Calculated properties

Compound  Space group  Theory  Computed bandgap [eV]  measured
tetragonal Ga2SrTe4  I422  r²SCAN+rVV10  0.6  Ga2SrTe4 (I4/mcm): band gap = 0.93 eV (powder, 295 K, diffuse reflectance)